MACE-MPA-0 (machine-learned potential) predicts that β-HGaO$_2$ has a ΔE$_f$ of -1.71 eV atom⁻¹. In the lab, HGaO2 (Pnma) shows a formation enthalpy of -705.1 kJ/mol (powder, from solubility measurements and heat-capacity entropy). PET-MAD-S 1.6 (machine-learned potential) predicts that layered hexagonal aluminium nitride (11$\bar{2}$0) (film 9.9 angstroms in thickness) has a γ$_{surf}$ of 2.27 J m-2. DFT-LDA gives W$_2$STe$_3$ (No. 156) a calculated maximum gap around the Fermi energy of 0.397 eV and a calculated gap between the highest occupied and lowest unoccupied levels of 0.397 eV. HSE06 hybrid DFT predicts that Al4P2AsSb (R3m) has a calculated energy gap of 0.96 eV. DFT (PBEsol) predicts that YSc$_5$N$_6$ (010) (No. 65) (film 6.8 angstroms in thickness) has an electron affinity of 3.65 eV. DFT (PBEsol) predicts that neutral F at an interstitial site in B1 calcium monotelluride (32-atom supercell) has a calculated maximum gap around the Fermi energy of 1.369 eV and a calculated gap between the highest occupied and lowest unoccupied levels of 0.000 eV. In the lab, undoped CaTe (Fm-3m) shows an optical gap of 4.1 eV. DFT (PBEsol) gives ditantalum pentoxide (100) (No. 59) (film 7.7 angstroms in thickness) an electron affinity of 3.91 eV. Measurements on Ta2O5 (phase not stated) find an electron affinity of 3.3 eV. DFT-LDA predicts that a neutral vacant Li site in Li$_2$Y (No. 227) (24-atom supercell, Y-rich conditions) has a defect formation energy of 0.99 eV. DFT (PBE) gives In6AlGaP8 (P1) a mean separation ⟨d⟩ between aluminum and its 4 closest neighbors of 2.431 Å. DFT (PBEsol) predicts that Zr$_3$CN$_2$ (10$\bar{1}$0) (No. 164) (film 5.6 angstroms in thickness) has a γ$_{surf}$ of 2.97 J m-2. HSE06@PBE gives Ge$_5$Si (11$\bar{2}$0) (No. 156) (6.1 Å layer with hydrogen surface passivation) a calculated smallest valence-to-conduction band gap at the same k-point of 2.114 eV. MS2 predicts that a neutral Al-on-As antisite in zinc-blende AlAs (F-43m) (32-atom cell, As-rich) (remark: doubtful: it includes the strain energy of another functional's geometry) has a defect formation energy of 5.13 eV. PBE+D3(BJ) predicts that beta-cristobalite silicon(IV) oxide (110) (No. 122) (film 8.8 angstroms in thickness) has an electron affinity of 4.46 eV. Experiment gives SiO2 (phase not stated) an electron affinity of 0.9 eV. DFT-LDA gives β-stannous telluride an a-axis lattice constant of 6.226 Å. Experimentally, it has a = 6.325 Å (NaCl type). DFT-LDA predicts that PbSiGe$_2$ (No. 115) has an electronic density of states near the Fermi level (within about 0.4 eV) of 0.124 states/eV per atom. DFT (PBEsol) gives B substituting for C in C (Fd-3m) (1 in 54) (remark: doubtful) a total spin moment m$_s$ of the cell of 0.330 μB and a largest single-site spin moment (m$_{max}$) of 0.013 μB. DFT (PBEsol) predicts that the (100) surface of eta2-AlCu (C2/m) (15.7 Å film) has a WF of 4.05 eV. DFT (PBE) gives a neutral In-on-Al antisite (site 2 of 2) in InGaAl2O6 (R3) (40-atom cell) a mean outward relaxation of the nearest neighbours around the defect of 0.166 Å and a displacement d$_{max}$ of the most displaced host atom of 0.229 Å. r2SCAN meta-GGA gives hcp rhenium (No. 194) an electronic density of states near the Fermi level (within about 0.4 eV) of 0.784 states/eV per atom. optB88-vdW gives N substituting for S (site 3 of 4) in WMoS$_2$Se$_2$ (No. 6) (25% N doping) a calculated gap between the highest occupied and lowest unoccupied levels of 0.000 eV. DFT (PBE) predicts that Ni$_2$GaAs (010) (No. 26) (film 17.4 angstroms in thickness) has an average nearest-neighbor distance of 2.347 Å, a film thickness (nucleus to nucleus) of 15.71 Å and a minimum interatomic distance of 2.251 Å. PET-OMat-S (machine-learned potential) predicts that a neutral vacant As site in indium monoarsenide (32-atom supercell, In-rich conditions) has a defect formation energy of 1.72 eV. DFT (PBEsol) predicts that Al$_2$WMo$_3$ (No. 10) (remark: doubtful: the cell and its end members may not have kept one structure) has a mixing enthalpy with respect to P2/m WMo and P2/m AlMo of 11.12 meV atom⁻¹. DFT (PBEsol) gives HfZrC$_2$ (No. 59) an a-axis lattice constant of 3.280 Å, a unit cell dimension b of 4.638 Å and a unit-cell parameter c of 6.560 Å. PET-MAD-S 1.6 (machine-learned potential) predicts that a neutral vacant Zn site in RbZn$_4$As$_3$ (No. 123) (vs. pure elements, 32 atoms/cell) has a defect formation energy of 1.38 eV. DFT-LDA predicts that hexagonal-diamond germanium (11$\bar{2}$0) (8.0 Å layer with hydrogen surface passivation) has an electron affinity of 3.26 eV. DFT (PBEsol) predicts that AuCu3-type ScIn$_3$ (No. 221) (remark: doubtful) has an average electron speed at the Fermi level of 5.750 10⁵ m/s. PW91 predicts that a neutral vacant Li site (site 2 of 3) in Li$_5$SbO$_5$ (No. 12) (33-atom supercell) has a total spin moment m$_s$ of the cell of 0.987 μB and a largest single-site spin moment (m$_{max}$) of 0.086 μB. r2SCAN meta-GGA gives InGaAs$_2$ (No. 1) a calculated maximum gap around the Fermi energy of 0.295 eV and a calculated gap between the highest occupied and lowest unoccupied levels of 0.295 eV. In experiments on Ga0.5In0.5As (alloy), the band gap is 0.8 eV (polycrystal, 100 K, direct, n = 5e16 to 2.5e18 cm-3, photoconductivity). HSE06@PBE predicts that hafnium zirconate (010) (No. 59) (film 3.6 angstroms in thickness) has a calculated energy gap of 5.50 eV. TPSS gives neutral W on the Se site (next to 3 W) in TaWS$_2$Se$_2$ (No. 156) (vs. pure elements, 24 atoms/cell) (remark: doubtful: it includes the strain energy of another functional's geometry) a defect formation energy of 5.28 eV. PBE+D3(BJ) gives ZrSSe (No. 156) an a-axis lattice constant of 3.686 Å, a unit-cell parameter c of 5.885 Å, a ρ of 4.849 g/cm3, an average nearest-neighbor distance of 2.598 Å and a mean interlayer spacing ⟨d⟩ of 5.885 Å.